First-principles data

LAK gives L12 Ni3Pd in Pm-3m a net magnetic moment of 0.74 μB/atom. Measurements on Ni0.75Pd0.25 (alloy, Fm-3m) find a saturation moment per atom of 0.59 μB. LAK gives LiGeAs in #166 (remark: doubtful: it includes the strain energy of another functional's geometry) a formation energy of -0.19 eV/atom. r2SCAN+D3(BJ)-ATM predicts that In₅Ga₂P₅As₂ in #160 (+1.5% isotropic strain within the (0001) plane) has a volume of 25.2 Å³/atom. r2SCAN gives LaSbO4 in C2/c a mean electron effective mass of 0.46 m_e. PET-OMAD-S (machine-learned potential) gives Ga2B2P3Sb in R3m a lowest optical phonon at the zone centre (negative if imaginary) of 64.58 cm⁻¹. LDA gives CsKScBiTe₄ in #10 a formation energy of -0.94 eV/atom. PBEsol predicts that Rh₈PdPt in #83 has a density of states within about 0.2 eV of the Fermi level of 1.482 states/eV per atom, a shear modulus (Hill average) of 152.2 GPa, a Young's modulus (Hill average) of 387.6 GPa, an elastic constant C11 of 463.2 GPa, an elastic constant C12 of 183.3 GPa and an elastic constant C13 of 208.6 GPa. HSE06 gives Zn₄SSe₂Te in #121 (uniaxial [001] strain of -3%) a calculated band gap of 2.29 eV. PBEsol gives Rb₃AuBr₂ in #139 a lowest optical phonon at the zone centre (negative if imaginary) of 20.03 cm⁻¹, a mean electronic relative permittivity of 2.993, a long-wavelength refractive index (mean over directions) of 1.730 and a birefringence (extraordinary less ordinary index) of -0.033. PET-MAD-S 1.6 (machine-learned potential) predicts that HfZrSi₄C₆ in #8 (remark: without LO-TO splitting) has a highest zone-center phonon frequency of 813 cm-1. r2SCAN predicts that RbAu₃Si in #160 (+1.5% isotropic strain within the (112̄0) plane) has a calculated band gap of 0.15 eV. HISS predicts that VPt in P4/mmm has a volume of 13.7 Å³/atom. Measurements on VPt (P4/mmm) find a volume of 14.08 Å³/atom (diffraction). TPSSh gives Tl2ZrF6 in P-3m1 a calculated smallest direct gap of 5.967 eV. r2SCAN gives Mg₃Zn₂Ag₃ in #189 a density of states within about 0.2 eV of the Fermi level of 0.300 states/eV per atom. r2SCAN gives SrAl2PtPb in I4mm a density of 7.870 g/cm³, a mean distance to the nearest neighbour of 2.729 Å and a mean distance from the Al site to its 8 nearest neighbours of 2.913 Å. HSE06+D3(BJ) gives Zr₃S₃Se₂Te in #156 (ε_biax = -2.4% in the (0001) plane, all other strains zero) a density of states within about 0.2 eV of the Fermi level of 0.150 states/eV per atom, an energy relative to the unstrained cell of 11.11 meV/atom and a mean in-plane stress, positive in tension of -3.521 GPa.